Computed values

- ordered Hg$_{0.5}$Mg$_{0.5}$S (No. 123): PET-OMat-S (machine-learned potential) volume 20.0 Å³/atom
- NaI (Fm-3m): DFT (PBEsol) volume 32.9 Å³/atom [measured: volume 33.90 Å³/atom (diffraction)]